GdAuSb2 [P4/nmm] / MACE-MPA-0 (machine-learned potential) / formation enthalpy -0.68 eV per atom
M-YNbO4, +1.5% [001] uniaxial strain / HSE06@PBE / computed minimum vertical band gap 5.781 eV [expt.: unstrained YNbO4 (monoclinic fergusonite, C2/c): band gap = 4.55 eV (powder, UV-vis diffuse reflectance)]